[DFT-PBEsol] LaCo2 (space group P6/mmm), (11-20) surface, 5.8 Å film: work function = 3.33 eV
[HISS] HfTiV2O8, (100)-cut slab, ca. 10 Å thick, in the ordered crystal's own setting, outermost O sites occupied by S (remark: doubtful: this k-mesh is coarse for a metal): work function = 6.82 eV
[vdW-DF-cx] 1T-TaS2, 2D sheet, 2 layers thick: work function = 5.24 eV; vs lab value: TaS2 (P-3m1): work function = 5.2 eV
[optPBE-vdW] HfSb2 (101) (space group No. 140), 11.3 Å slab: work function = 4.52 eV
[r2SCAN+rVV10] ScZnIn2 (001) (space group No. 63), 12.4 Å slab: work function = 4.05 eV
[DFT-PBEsol] Ag3O4 (space group P21/c), (010) surface, 4.6 Å film: work function = 6.36 eV
[DFT-r2SCAN] CaNiGa4 (space group Pmma), (001) surface, 6.8 Å film (remark: doubtful): work function = 3.50 eV
[DFT-PBEsol] RuNi4Al5 (100) (space group No. 12), 17.8 Å slab: work function = 4.43 eV
[DFT-r2SCAN] LaZnAl (110) (space group No. 12), 7.9 Å slab: work function = 3.16 eV
[DFT (LDA)] Au2Cu3, (001)-cut slab, t ≈ 15 Å, outermost Au atoms replaced with Ag: work function = 4.42 eV
[DFT-r2SCAN] BaCo2N2, (101)-cut slab, ca. 8 Å thick, in the ordered crystal's own setting, outermost Co sites occupied by Zn (remark: doubtful): work function = 3.15 eV
[DFT-PBEsol] BaScAs (101) (space group No. 129), 15.9 Å slab: work function = 2.29 eV